MACE-MPA-0 (machine-learned potential) run on theta-Al2Cu finished: V/N = 15 Å³ per atom [measured: volume 14.96 Å³/atom (diffraction)]
r²SCAN+SOC run on TiMo2 [No. 139] finished: V/N = 16 Å³ per atom
DFT (r2SCAN) run on Ga2SiSe [No. 122] finished: V/N = 23 Å³ per atom
DFT (LDA) run on Zn2Se3O [No. 224] finished: V/N = 18 Å³ per atom
DFT (r2SCAN) run on Zn2SnSiP4 [No. 5] finished: V/N = 21 Å³ per atom
PET-OMAD-S (machine-learned potential) run on Au3InSb2 [No. 139] finished: V/N = 23 Å³ per atom
GAM run on Zn2AlGa3Se8 [No. 166] finished: V/N = 24 Å³ per atom
hybrid DFT (HSE06) run on Ba3RaF8 [No. 221] finished: V/N = 20 Å³ per atom
HSE06+D3(BJ) run on YHI2 [No. 160] finished: V/N = 25 Å³ per atom
DFT (r2SCAN) run on Sc2In2Ga3N7 [No. 8] finished: V/N = 11 Å³ per atom
DFT (r2SCAN) run on Fr8HfZrTe8 [No. 38] finished: V/N = 54 Å³ per atom
hybrid DFT (HSE06) run on Cs2PtF4BrCl [No. 107] finished: V/N = 25 Å³ per atom
DFT (PBEsol) run on PBr5 [No. 57] finished: V/N = 36 Å³ per atom [measured: volume 32.83 Å³/atom (diffraction)]
DFT (PBEsol) run on Mg6Te5Se [No. 12] finished: V/N = 25 Å³ per atom
r²SCAN+rVV10 run on Bi3SbP4S4 [No. 1] finished: V/N = 27 Å³ per atom
DFT (PBEsol) run on PbSn2Se2Te [No. 156] finished: V/N = 29 Å³ per atom
EAM (force field) run on Pt2Ni3 [Pm] finished: V/N = 12 Å³ per atom
hybrid DFT (HSE06) run on RbNaPb2As2 [No. 156] finished: V/N = 32 Å³ per atom
DFT (r2SCAN) run on MgPd5Ag4 [P4/mmm] finished: V/N = 16 Å³ per atom
DFT (r2SCAN) run on Hf2NiC [No. 63] finished: V/N = 14 Å³ per atom
SevenNet-l3i5 (machine-learned potential) run on SrPbTe2 [No. 162] finished: V/N = 37 Å³ per atom
hybrid DFT (HSE06) run on Ge2Mg2SeS2Te [No. 8] finished: V/N = 22 Å³ per atom
DFT (PBEsol) run on RbCl2F [No. 123] finished: V/N = 27 Å³ per atom
DFT (PBEsol) run on K2CdSbH [P21/m] finished: V/N = 28 Å³ per atom
hybrid DFT (HSE06) run on Ca4Mg4Si3Ge [No. 107] finished: V/N = 23 Å³ per atom
DFT (PBEsol) run on Au6Ag5In [Immm] finished: V/N = 17 Å³ per atom
DFT (PBEsol) run on KAgF3 [No. 140] finished: V/N = 16 Å³ per atom [measured: KAgF3 (Cmmm): volume 16.10 Å³/atom (diffraction)]
rMS-RPBEl run on MgZrTiO5 [C2/m] finished: V/N = 13 Å³ per atom
MACE-MPA-0 (machine-learned potential) run on SrS2 [No. 15] finished: V/N = 26 Å³ per atom
DFT (PBEsol) run on Ti2MoC3 [No. 62] finished: V/N = 10 Å³ per atom
MACE-MPA-0 (machine-learned potential) run on Na2Li2HfO4 [P-1] finished: V/N = 12 Å³ per atom
DFT (PBEsol) run on HfTiS4 [P21] finished: V/N = 18 Å³ per atom